* trigonal Cd3Mg3Se5Te (space group P3m1, No. 156), uniaxial strain ∥ [0001]: -0.8%: DD-RSH-CAM computed band gap 1.93 eV
* rhombohedral Cd4Se3Te (space group R3m, No. 160): BEEF-vdW (remark: doubtful: the gap is so narrow that the bands may be crossed or inverted) computed band gap 0.04 eV
* YInF4 (space group C2/c), on the lattice of ScInF4: r2SCAN+SOC computed band gap 2.48 eV
* tetragonal NbScO4 (space group I4_1/amd, No. 141): r2SCAN0 computed band gap 6.28 eV; vs experiment: NbScO4 (monoclinic wolframite-type, P2/c): band gap = 4.8 eV (powder, UV-vis diffuse reflectance)
* trigonal Zr3SSeTe4 (space group P3m1, No. 156), -2% isotropic strain within the (0001) plane: r2SCAN+rVV10 computed band gap 0.00 eV
* trigonal BS (space group P-3m1, No. 164): CAM-B3LYP computed band gap 6.33 eV; vs experiment: BS (rhombohedral (r-BS), R-3m): optical gap = 3.1 eV (powder, absorption onset at 400 nm, p-type, UV-vis absorption)
* cubic Rh3Nb (space group Pm-3m, No. 221): HISS computed band gap 0.00 eV
* rhombohedral PtIr3Nd2 (space group R-3m, No. 166): DFT-HSE06 computed band gap 0.00 eV
* orthorhombic Hg2MgTe3 (space group Cmc2_1, No. 36): DFT-r2SCAN computed band gap 0.72 eV
* Pb2CdSnSe4 (space group R3m), +1.6% uniaxial strain along [0001], other dimensions held: DFT-HSE06 computed band gap 0.79 eV
* trigonal SiC (space group P3m1, No. 156), uniaxial strain ∥ [11-20]: -1.5%: HISS computed band gap 3.01 eV; vs experiment: unstrained SiC (α (mainly 6H), P63mc): band gap = 2.86 eV (298 K)
* monoclinic CdK2Br2Cl2 (space group C2/m, No. 12), -1.5% isotropic strain within the (001) plane: MS0 computed band gap 3.97 eV